First-principles data

Q: What does r2SCAN+U give for Ca3Mn2Si3O12 in I41/a?
A: The volume per atom is 11 Å3/atom.
When Ca3Mn2Si3O12 (Ia-3d) is measured, the volume is 10.99 Å³/atom (diffraction).

Task: estimate the r²SCAN result for BaPd5Bi3 in Cmcm.
Answer: volume per atom 23 Å3/atom

Q: What does r2SCAN+rVV10 give for BaYMnSe₄ in P1̄, triclinic?
A: The volume per atom is 27 Å3/atom.

Task: estimate the r²SCAN result for Sr₆Zn₂Sn in Immm, orthorhombic.
Answer: volume per atom 38 Å3/atom

Q: What does r2SCAN+rVV10 give for Tb₆FeSb₂ in P6̄2m, hexagonal?
A: The volume per atom is 27 Å3/atom.

Task: estimate the r²SCAN result for K4YPu3O12 in I4/mmm.
Answer: volume per atom 15 Å3/atom

Task: estimate the r²SCAN result for osmium diantimonide in Pnnm, orthorhombic.
Answer: volume per atom 22 Å3/atom
In experiments on it, the volume is 21.24 Å³/atom (298 K, diffraction).

Q: What does r2SCAN+rVV10 give for KHfPS₅ in C2/m, monoclinic?
A: The volume per atom is 26 Å3/atom.

Task: estimate the r²SCAN result for ScTi₃Fe₈ in R3m, rhombohedral.
Answer: volume per atom 14 Å3/atom

Q: What does r2SCAN+U give for CaMnAs₂O₇ in P2₁/c, monoclinic?
A: The volume per atom is 14 Å3/atom.

Q: What does r2SCAN+U give for TlFe₃(CO₃)₄ in C2, monoclinic?
A: The volume per atom is 11 Å3/atom.

Q: What does r2SCAN+rVV10 give for NaLiPo in P4/nmm?
A: The volume per atom is 27 Å3/atom.

Q: What does r2SCAN+U+rVV10 give for K₂NaCrCl₆ in Fm3̄m, cubic?
A: The volume per atom is 25 Å3/atom.

Q: What does r2SCAN+U give for In3UBr7 in P1?
A: The volume per atom is 36 Å3/atom.

Q: What does r2SCAN+U give for K2UBr5 in Pnma?
A: The volume per atom is 33 Å3/atom.

Task: estimate the r²SCAN result for ZnIrNbO₆ in P4₂nm, tetragonal.
Answer: volume per atom 11 Å3/atom

Task: estimate the r²SCAN result for MgPo(BO3)2 in R-3.
Answer: volume per atom 11 Å3/atom

Q: What does r²SCAN give for CaBe2Ge2-type HoIr₂Si₂?
A: The volume per atom is 16 Å3/atom.

Task: estimate the r²SCAN result for Li₄ZnN₃H₃ in Imm2, orthorhombic.
Answer: volume per atom 8 Å3/atom

Task: estimate the r²SCAN result for Ca8ZnIn2 in C2/m.
Answer: volume per atom 33 Å3/atom

Q: What does r²SCAN give for CaLaZnGe in F4̄3m, cubic?
A: The volume per atom is 25 Å3/atom.

Q: What does r²SCAN give for YPO in Pnma, orthorhombic?
A: The volume per atom is 15 Å3/atom.

Task: estimate the r²SCAN result for Th₅GeS₄ in Immm, orthorhombic.
Answer: volume per atom 24 Å3/atom

Q: What does r2SCAN+rVV10 give for Li₂Sb₄S₇ in P1̄, triclinic?
A: The volume per atom is 24 Å3/atom.